DFT results

| crystal | symmetry | case | functional | result | expt. |
|---|---|---|---|---|---|
| (100)-oriented CdMnS2 surface | Pmn2_1 | film 4.1 angstroms in thickness | SevenNet-l3i5 (machine-learned potential) | surface formation energy 0.29 J m-2 | - |
| Sn2Si3C2Ge3 | Cm | Sn_Ge^0 defect (next to 3 Si), 30-atom simulation cell | LDA | average DOS within approximately ±0.4 eV of the Fermi level 0.179 states/eV per atom | - |
| cubic Ag3PO4 | - | - | PBE | atomic volume 14.2 Å³/atom | volume 13.68 Å³/atom (diffraction) |
| GaF3 | R-3c | - | PBE | ΔH_f -2.57 eV atom⁻¹ | formation enthalpy -1174.9 kJ/mol, or -3.0442 eV/atom (298 K) |